Computed values

When unstrained Si (Fd-3m) is measured, the volume is 20.02 Å³/atom (diffraction). We ran PBE on Si [C2/m, #12] (+1.6% biaxial strain in the (001) plane) and found that its volume is 21.7 Å³ per atom.
When Pd4GeTi [P-6m2, #187] is calculated with SevenNet-l3i5 (machine-learned potential), the volume is 15.4 Å³ per atom.
When Y3TlZnP4 [P-43m, #215] is calculated with PET-OMAD-S (machine-learned potential), the volume is 29.0 Å³ per atom.
We ran PBEsol on SnPbSi2O8 [Pmmm] and found that its electron effective mass is 0.22 electron masses.